With DFT-PBE, we obtain for CoPtNi [Imm2] (+1.5% uniaxial strain along [100]) a mean density of states in a window of roughly ±0.2 eV centred on EF of 0.939 states/eV per atom, an average vF of 3.266 10⁵ m/s, a spin polarisation of the electronic states near the Fermi level of -62.94 % and a largest local spin magnetic moment μ_spin of 1.928 μB.
With DFT-PBE, we obtain for MoCoCu2 [#38] (under uniaxial strain of +2% in the [100] direction) a distance from Co to its farthest first-shell neighbor of 2.671 angstrom and an average Poisson strain of -0.481 %.
With DFT-PBEsol, we obtain for L12 Pt3Ag (remark: doubtful) a mean density of states in a window of roughly ±0.2 eV centred on EF of 0.909 states/eV per atom.
With DFT-HSE06, we obtain for Sc2Ge2Se5 [#164] a theoretical lowest direct bandgap of 1.202 eV.
With DFT-PBEsol, we obtain for InFeO3 [#194] ((0001)-plane biaxial strain: -1%) a theoretical E_gap of 0.0 eV.
Measurements on Ba2PbO4 (I4/mmm) find an optical gap of 1.45 eV (from a Tauc plot, at an unstated temperature, by diffuse reflectance, on a powder). Calculations on K2NiF4-type barium orthoplumbate (pressurized to 5 GPa) with HSE06@PBE yield a theoretical E_gap of 2.5 eV.
In the lab, GdAlO3 (Pnma) shows a volume of 10.38 Å³/atom (295 K, diffraction). Calculations on gadolinium aluminate [#167] with rigid-ion Morse (force field) yield a mean atomic volume of 11 Å³/atom.
Calculations on Ta3FeS6 [#182] with DFT-PBE yield a mean density of states in a window of roughly ±0.4 eV centred on EF of 0.364 states/eV per atom, a spin polarisation of the electronic states near the Fermi level of 1.79 % and a largest local spin magnetic moment μ_spin of 0.362 μB.
With LAK, we obtain for BaCu3Ru4O12 [#204] (remark: doubtful) a mean atomic volume of 11 Å³/atom.
Calculations on germanium difluoride [#62] with DFT-PBE yield a theoretical E_gap of 3.8 eV.
With PW91, we obtain for a two-dimensional crystal of GeSSe (+2.4% in-plane uniaxial strain perpendicular to the shortest lattice vector, other dimensions fixed) (remark: doubtful) an EA of 5.7 eV.
With rSCAN, we obtain for CdMnTe2 [#8] (+0.75% shear, axes [100] and [010]) a net magnetization of 0.0 μB/atom.
Calculations on SiGe2N4 [#11] ((010)-plane biaxial strain: +2%) with HSE06@PBE yield a theoretical lowest direct bandgap of 3.949 eV.
With MACE-MPA-0 (machine-learned potential), we obtain for B2NAs [#115] (remark: doubtful: it relaxed to a cell whose proportions differ from the given one's by over 8%) a mean atomic volume of 10 Å³/atom.
With DFT-r2SCAN, we obtain for SrNbO3 [#74] (remark: doubtful: it includes the strain energy of another functional's geometry) an energy relative to the Pm-3m phase of -9.08 meV per atom.
With PET-OMat-S (machine-learned potential), we obtain for Hf3NbO8 [#221] ((001)-plane biaxial strain: +3%) a strain energy per atom of 33.21 meV per atom and a ⟨σ∥⟩ (tension positive) of 16.02 GPa.
With DFT-PBEsol, we obtain for Re2MoO9 [Cmmm] a mass density of 5.822 g/cm³, a unit cell dimension a of 7.301 angstrom, a unit-cell parameter b of 12.74 angstrom, a unit-cell edge length c of 3.755 angstrom and a mean Re-site bond distance (CN = 6) of 1.872 angstrom.
With PBE+D3(BJ), we obtain for ordered W0.5Mo0.5SSe [#156] ((0001)-plane biaxial strain: +0.75%) a unit cell dimension a of 3.236 angstrom, a unit-cell edge length c of 12.39 angstrom, a mass density of 7.412 g/cm³, an average nearest-neighbor distance of 2.453 angstrom, a min. Se–1NN distance of 2.526 angstrom and a distance from Se to its farthest first-shell neighbor of 2.533 angstrom.
Calculations on TiRuO4 [#65] (+3% biaxial (100) strain at constant perpendicular cell length) with DFT-PBE yield a theoretical E_gap of 0.0 eV.
Calculations on ordered Ge0.125Si0.875 [#121] with GFN1-xTB (tight binding) yield a mean atomic volume of 22 Å³/atom.
Calculations on ordered Hf0.25Zr0.5Ti0.25O2 [#115] with revPBE yield a theoretical E_gap of 2.4 eV.
When In0.5Ga0.5N (alloy, wurtzite, P63mc) is measured, the band gap is 1.75 eV (film, 295 K, optical absorption). Calculations on InGaN2 [P3m1] with revPBE yield a theoretical E_gap of 0.3 eV.
Calculations on K2Li2AsBr [#160] (pressurized to 1 GPa) with PBE+D4 yield a mean atomic volume of 31 Å³/atom.
With PET-OMAD-S (machine-learned potential), we obtain for ZrNb2MoN4 [P-3m1] (+2% biaxial strain in the (11-20) plane) a mean atomic volume of 11 Å³/atom.